formula  space group  system  method  remark  result  measured
Ba2CdGeO5  Pmm2  at 6 GPa  r²SCAN  -  cell volume per atom 15.8 A^3/atom  -
TiMoAl6  P4/mmm  -2.4% biaxial strain in the (001) plane  LDA  -  near-Fermi-level density of states (DOS, window half-width ≈ 0.2 eV) 0.289 states/eV per atom; E_strain 18.48 meV per atom; avg. in-plane stress (+ = tension) -8.727 GPa  -
GeSc₂Te₄  R3m  -  rev-vdW-DF2  doubtful: it includes the strain energy of another functional's geometry  enthalpy of formation -0.87 eV atom⁻¹  -
ordered Ga₀.₅Al₀.₅As  Cm  (001) plane strained biaxially by +2%  PET-OMat-S (machine-learned potential)  -  cell volume per atom 24.3 A^3/atom  -
BaNb3O6  R3m  -  GGA-PBEsol  -  near-Fermi-level density of states (DOS, window half-width ≈ 0.2 eV) 0.335 states/eV per atom  -
In4Ga4SSe7  Pm  -2.4% uniaxial strain along [010]  PBE+D3(BJ)  -  electron effective mass 0.11 mₑ  -
W₃ZrSe₈  Pmm2  uniaxial ε_[001] = +1%, ε⊥ = 0  GFN1-xTB (tight binding)  -  near-Fermi-level density of states (DOS, window half-width ≈ 0.4 eV) 0.314 states/eV per atom; E_strain 0.755 meV per atom; σ_uniaxial (tensile > 0) 1.254 GPa  -
ordered Hg₀.₅Zn₀.₅S  P3m1  uniaxial ε_[0001] = +1.6%, ε⊥ = 0  PBEsol+U  -  theoretical electronic band gap 0.17 eV  -
ordered InAs₀.₅Sb₀.₅  P3m1  -3% [0001] uniaxial strain  GGA-PBE  -  cell volume per atom 32.2 A^3/atom  -
KYSn₂O₆  Amm2  at a pressure of 2.5 GPa  r²SCAN  -  harmonic average of the effective mass of holes over crystal directions 1.607 mₑ  -
Ni₂AlFe  P4/mmm  +1.5% [001] uniaxial strain  GGA-PBE  -  lattice parameter along the a axis 2.658 Å; cell length c 6.676 Å; theoretical density 7.049 g/cm^3; average nearest-neighbor distance 2.504 Å; shortest Fe nearest-neighbour distance 2.534 Å; longest Fe–X distance (X = first-shell neighbor) 2.658 Å  -
NbAg₃  Pm-3m  -  LDA  -  theoretical electronic band gap 0.00 eV  -
silver gallium sulfide  P-6m2  -  r²SCAN+D3(BJ)  -  theoretical density 4.401 g/cm^3; average nearest-neighbor distance 2.349 Å; lattice parameter along the a axis 3.769 Å; cell length c 14.83 Å; mean distance d_avg of the 4 nearest atoms from the Ag site 2.451 Å  AgGaS2 (chalcopyrite, I-42d): density 4.72 g/cm³ (X-ray)
Ga6Al2TeSe7  P3m1  -1% biaxial strain in the (10-10) plane  HSE06@PBE  -  theoretical direct gap Eg,dir 1.268 eV  -
AgCrO2  C2/m  +0.75% biaxial strain in the (010) plane  LDA  -  magnetization M 0.00 μB per atom  -
ordered Sc₀.₅Al₀.₅N  C2/m  (001) plane strained biaxially by +3%  GGA-PBEsol  -  static k value 87.6  -
PbHfO₂S  P4/mmm  at a pressure of 6 GPa  r²SCAN  -  cell volume per atom 16.7 A^3/atom  -
ordered In₀.₇₅Al₀.₂₅P  R3m  (0001) plane strained biaxially by -2%  r²SCAN+rVV10  -  theoretical electronic band gap 1.50 eV  In0.75Al0.25P (alloy, P63mc): band gap 2.05 eV (nanostructure, 300 K, cathodoluminescence)
VReSe₂S₂  -  nanosheet, in-plane uniaxial ε = -1%, ⊥ shortest lattice translation  PW91  -  theoretical electronic band gap 1.09 eV  -
galena (lead sulfide)  Fm-3m  (001) plane strained biaxially by +0.75%  GGA-PBE  -  E_strain 1.106 meV per atom; avg. in-plane stress (+ = tension) 0.983 GPa  -
Cd₃In₂GeO₈  Cm  -  MACE-MPA-0 (machine-learned potential)  -  cell volume per atom 14.2 A^3/atom  -
ScGa₂AlS₆  R3  -  LDA  -  electron effective mass 0.37 mₑ  -
Fe3ZnC  Pm-3m  -  r²SCAN  -  near-Fermi-level density of states (DOS, window half-width ≈ 0.2 eV) 0.752 states/eV per atom; degree of spin polarisation around EF -58.56 %; largest on-site spin moment 2.331 Bohr magnetons  -
NbFeN₂  P-4m2  -  PET-OMat-S (machine-learned potential)  -  enthalpy of formation -0.44 eV atom⁻¹  -
Cs2PbSnI6  Pmc21  +1.5% biaxial strain in the (001) plane, other dimensions held  GGA-PBE  doubtful  harmonic average of the effective mass of holes over crystal directions 1.208 mₑ  -
MgAl₃B₈  C2/m  -  GGA-PBEsol  -  theoretical density 3.086 g/cm^3; average nearest-neighbor distance 1.948 Å; lattice parameter along the a axis 10.44 Å; b-axis lattice constant 6.554 Å; cell length c 7.976 Å; β (conventional cell) 130.9 deg  -
Si2GeSn  R3m  -3% biaxial strain in the (10-10) plane  PET-MAD-S 1.6 (machine-learned potential)  -  E_strain 18.22 meV per atom; avg. in-plane stress (+ = tension) -4.276 GPa  -
ScCu2GaO4  P-3m1  at 12 GPa  GGA-PBEsol  -  lowest zone-centre optic mode frequency (negative when imaginary) 36.16 1/cm; mean clamped-ion dielectric constant 6.261; long-wavelength refractive index n∞ averaged over polarisation directions 2.502  -
SrGeS₃  R32  -  MACE-MPA-0 (machine-learned potential)  -  enthalpy of formation -0.75 eV atom⁻¹  -
RuFe₅Pt₂  Cmmm  -  WC  -  magnetization M 1.60 μB per atom  -
NiCoIn  P6₃/mmc  at a pressure of 16 GPa  SCAN  -  theoretical electronic band gap 0.00 eV  -
Na3BN2  P21/c  -  revTPSS  -  harmonic average of the effective mass of holes over crystal directions 3.170 mₑ  -